Formula, Symmetry, System, Functional, Remark, Result, experimental value
Mo1 Pt1, -, "(100) film, about 9 Å thick ({0001} on the underlying hexagonal axes), with Fe for the outermost Mo", DFT (PBE), -, net magnetization 0.75 Bohr magnetons per atom, -
Cl18 Pb2 Si1 Zn3, -, sheet, r2SCAN meta-GGA, -, mean distance to the closest neighbouring atom 2.399 Å; vertical height h between the lowest and highest atoms 2.936 Å; length of lattice vector a 10.83 Å; average bond length from Pb to its 6 closest atoms 2.552 Å; average bond length from Si to its 6 closest atoms 2.225 Å, -
Ni2GeSi, Pmn21, "(100) surface, 6.7 Å film", DFT (PBE), -, work function 4.41 eV, -
alpha-SrSi2, -, "(001) surface plane, 4.9 Å film", r2SCAN meta-GGA, -, mean distance to the closest neighbouring atom 2.610 Å; film thickness (nucleus to nucleus) 3.500 Å; minimum interatomic distance 2.323 Å, -
Mn1 S2, P-1, "sheet, 2 layers", r2SCAN meta-GGA, -, ionization energy 5.91 eV, -
Mo2 Ta1 W1, Fm-3m, "(110) surface plane, 4.5 Å film", DFT (PBEsol), -, mean distance to the closest neighbouring atom 2.580 Å; film thickness (nucleus to nucleus) 2.285 Å; minimum interatomic distance 2.554 Å, -
Al1 Ga1 P2, P3m1, "(11-20) surface plane, 7.7 Å film", DFT-LDA, -, ionization energy 5.69 eV, -
O2 Zr1, C2/m, "(100) surface plane, 6.3 Å film", revPBE, -, EA 2.96 eV, O2 Zr1 (phase not stated): electron affinity 2.07 eV
rock-salt LiBr, Fm-3m, -, DFT (PBE), -, average volume per atom 20.9 Å³ per atom, volume 20.81 Å³/atom (diffraction)
Ti1 Zr1, P-3m1, -, DFT (PBEsol), -, N(E) within ~0.2 eV of EF 1.046 states/eV per atom; average Fermi velocity 2.485 10⁵ m/s, -
Al1 As1 Ga1 N1, R3m, "(11-20) surface plane, 7.0 Å film", DFT (PBEsol), -, EA 4.07 eV, -
ZrVS4, P-6m2, under +1% of biaxial strain in the (0001) plane, r2SCAN meta-GGA, -, N(E) within ~0.4 eV of EF 0.258 states/eV per atom; spin polarization near EF 26.89 %; maximum atom-resolved spin moment 1.084 μB, -
Mg3 O4 Zn1, Pm-3m, "neutral vacancy on the zinc sublattice, 32-atom cell", DFT (PBE), -, average displacement of first-nearest-neighbor atoms away from the defect site 0.136 Å; largest displacement of a host atom 0.136 Å, -
In1 Sb1, P3m1, "neutral vacancy on the indium sublattice, 36-atom cell, In-rich", DFT (PBE), -, defect formation enthalpy ΔHf 2.33 eV, -
L12 PtNi3, -, "(111) surface plane, 4.2 Å film", WC, -, net magnetization 0.65 Bohr magnetons per atom, -
cubic ZnTe, -, "(110) surface plane, 19.7 Å film", r2SCAN meta-GGA, -, EA 3.51 eV, ZnTe (F-43m): electron affinity 3.5 eV (300 K)
Sb2S3, P-3m1, -, PBE+D3(BJ), -, average volume per atom 24.2 Å³ per atom, Sb2S3 (Pnma): volume 24.25 Å³/atom (diffraction)
Al3 Ga2 In3 N8, Cm, -, PET-OMat-S (machine-learned potential), -, average volume per atom 12.8 Å³ per atom, -
chalcopyrite CdGeAs2, -, "(110) surface plane, 4.2 Å film", PBEsol+D3(BJ), doubtful: it includes the strain energy of another functional's geometry, surface energy per unit area 0.78 J m-2, -
Al4 As1 Ga1 P4, Cm, -, DFT (PBE), -, bulk modulus B 78 GPa, -
O4 Si1 Sn1, Pmn2_1, "(100) surface plane, 7.5 Å film", rigid-ion Morse (force field), -, surface energy per unit area 1.94 J m-2, -
Al4 Co1, I4/m, "(001) surface plane, 7.5 Å film", DFT (PBEsol), doubtful, N(E) within ~0.2 eV of EF 0.479 states/eV per atom, -
rock-salt SnTe, Fm-3m, "(001) surface plane, 9.6 Å film", SCAN, -, ionization energy 4.22 eV, -
Al1 C1 Hf1 Nb1, P-3m1, "scandium substitutional on hafnium, 1 in 8", DFT (PBEsol), -, length of lattice vector a 3.172 Å; lattice parameter c 14.09 Å; mean distance between the dopant and its 3 nearest neighbours 2.247 Å; ΔV/V (per-atom volumes) 0.208 %, -
Si4 Ti1 V1, Amm2, "(010) surface plane, 8.6 Å film", DFT (PBEsol), -, work function 4.52 eV, -
Pd1 Ru1 Si4, R-3m, "neutral vacancy on the ruthenium sublattice, 24-atom cell, from the pure elements", SCAN, doubtful: it includes the strain energy of another functional's geometry, defect formation enthalpy ΔHf 2.13 eV, -
GeSc2SeTe3, Imm2, "(100) surface, 8.7 Å film", DFT (PBE), -, surface energy per unit area 0.19 J m-2, -
Zn3Cd2S4Te, Imm2, -, PET-OMat-S (machine-learned potential), -, bulk modulus B 56 GPa, -
Nb1 O4 Y1, Imm2, "(010) surface plane, 13.2 Å film", HSE06@PBE, -, EA 2.38 eV, -
Mo1 S1 Se1, -, "bismuth substitutional on molybdenum (next to 4 S and 2 Se) in a sheet, 25% Bi", rev-vdW-DF2, -, work function 5.58 eV, -
Ru, -, "(10-10) film, about 12 Å thick, with Ir for the outermost Ru", AM05, -, work function 5.31 eV, -
TaNbS2Se2, C2/m, "sheet, 1 layer", PBE+D3(BJ), -, calculated band-gap energy 0.00 eV, -